Computed values

Compound  Symmetry  Case  Functional  Remark  ab-plane electron-phonon resistivity at 300 K [μΩ·cm]  Phonon-limited electrical resistivity ρ_c at 300 K [μΩ·cm]  EPC constant λ  Electron mean free path (EMFP) at 300 K [nm]  experiment
WPd3  I4/mmm  -  r2SCAN  -  13.22  46.23  0.352  6.771  -
NbAl  P63/mmc  -  r2SCAN  -  14.81  28.83  0.502  7.340  -
InZrPd2  P4/mmm  -  PBEsol  -  59.86  90.86  1.045  3.192  InZrPd2 (Fm-3m): electron–phonon coupling constant 0.55 (polycrystal, by McMillan's formula, inverted McMillan formula from Tc and the Debye temperature)
MgLaSn  P4/nmm  -  r2SCAN  -  76.21  138.2  0.484  3.262  -
TiW2Al2  P4/mbm  -  r2SCAN  -  63.30  38.59  0.289  5.505  -
SrMg2CuGa  I4mm  on the lattice of SrMg2AuGa  PBEsol  -  16.98  13.46  0.435  7.206  -
LaPd2B2C  I4/mmm  -  PBEsol  -  18.83  24.43  0.448  6.957  -
ZrNb2C2  R-3m  on the lattice of TaNb2C2  r2SCAN  -  14.83  19.44  0.229  15.28  -
Ag2Cu  P63/mmc  -  r2SCAN  -  3.527  3.606  0.251  24.26  -
SrNi2In2  I4/mmm  -  r2SCAN  -  11.65  13.09  0.280  10.08  -
CuTiP2  P4/nmm  on the lattice of CuZrP2  PBEsol  -  30.76  94.04  0.479  4.113  -
YIrAl  P-62m  -  PBEsol  -  106.2  46.60  0.735  2.796  -
ZrGaSe  P4/nmm  -  r2SCAN  -  22.75  271.8  0.589  5.634  -
IrRhSn4  P4/mmm  -  r2SCAN  -  15.45  18.02  0.436  9.144  -
La2Cu2SbP  P-6m2  -  r2SCAN  -  93.61  250.2  0.882  1.662  -
Hf2Ti3NbN6  P-6m2  -  r2SCAN  -  79.15  33.09  0.589  3.920  -
Ta2VN3  P-62c  -  r2SCAN  -  19.23  16.57  0.102  22.93  -
platinum  Fm-3m  +3% uniaxial strain along [001], other dimensions held  PBEsol  -  9.365  9.104  0.592  5.140  unstrained Pt (Fm-3m): resistivity 10 μΩ cm (293 K), electron–phonon coupling constant 0.6 (empirical, from tunnelling, Tc and specific heat)
V3WGa2C2  P3m1  -  r2SCAN  -  15.90  100.6  0.330  6.036  -
W3TiSi8  P4/mmm  -  PBEsol  -  13.77  110.6  0.215  16.57  -
MoPt3  I4/mmm  -  r2SCAN  -  12.01  23.47  0.351  6.618  -
WC-type osmium monoboride  -  -  r2SCAN  -  6.371  13.55  0.299  13.83  -
Zr2PdSb3  P-4m2  -  r2SCAN  -  27.82  249.3  0.518  5.509  -
Ta2WMoP4  P-6m2  -  r2SCAN  -  19.31  13.66  0.326  7.884  -
NbTi2RuN4  P3m1  -  PBEsol  doubtful  109.7  225.2  0.710  1.330  -
RhPdZnAl  P4mm  -  r2SCAN  -  6.335  8.582  0.183  25.22  -
ZrTi2CuO  I4/mcm  -  r2SCAN  -  107.0  69.20  0.570  1.812  -
SrZn2Ga3  P6/mmm  -  r2SCAN  -  14.71  12.73  0.691  8.015  -
LaCuO3  R-3c  -  PBEsol  -  26.55  24.74  0.407  7.246  -
PdAlO2  P63/mmc  on the lattice of PdGaO2  r2SCAN  -  4.463  84.45  0.084  38.89  -
Ti2RuB2  P4/mbm  -  r2SCAN  doubtful  40.44  18.61  0.166  18.75  -
BaPd2P2  P4/mmm  -  PBEsol  -  17.09  47.78  0.349  10.37  -